Computed values

SCAN+rVV10 predicts that monoclinic Ca₂LaInS₄ (space group #10) has a V/N of 25.3 Å³/atom.
Experimentally, unstrained LaAlO3 (Pm-3m) has a volume of 11.11 Å³/atom (diffraction). DFT-LDA predicts that cubic perovskite LaAlO₃ (ε_biax = -1% in the (001) plane) has a V/N of 10.4 Å³/atom.
GGA-PBEsol predicts that Na2AgBiS4 (space group I-4) (remark: doubtful: it relaxed to a cell whose proportions differ from the given one's by over 8%) has a V/N of 27.0 Å³/atom.
r²SCAN+rVV10 gives monoclinic MoTlOCl₄ (space group #5) a V/N of 23.4 Å³/atom.
r2SCAN meta-GGA gives tetragonal Y₂InGa₂P₅ (space group #107) a V/N of 20.4 Å³/atom.
r2SCAN meta-GGA predicts that trigonal Sn₅Ge₃Si₄ (space group #156) has a V/N of 26.5 Å³/atom.
PET-OMAD-S (machine-learned potential) predicts that orthorhombic Pb₃SnS₂Se₂ (space group #25) has a V/N of 26.6 Å³/atom.
HISS gives rhombohedral Ni₃In₂Sn₃ (space group #166) a V/N of 18.8 Å³/atom.
GGA-PBEsol gives Ta3V3N10 (space group Amm2) (+1% biaxial strain in the (001) plane) a V/N of 11.7 Å³/atom.
HSE06 hybrid DFT gives orthorhombic In₃AlSbP₂As (space group #46) (ε_biax = +1% in the (001) plane) a V/N of 27.3 Å³/atom.
PET-OMAD-S (machine-learned potential) predicts that cubic CaRhAs (space group #198) (under an applied pressure of 4 GPa) has a V/N of 20.2 Å³/atom.
SG4 gives orthorhombic Sn₅STe₄ (space group #44) (under an applied pressure of 4 GPa) a V/N of 27.3 Å³/atom.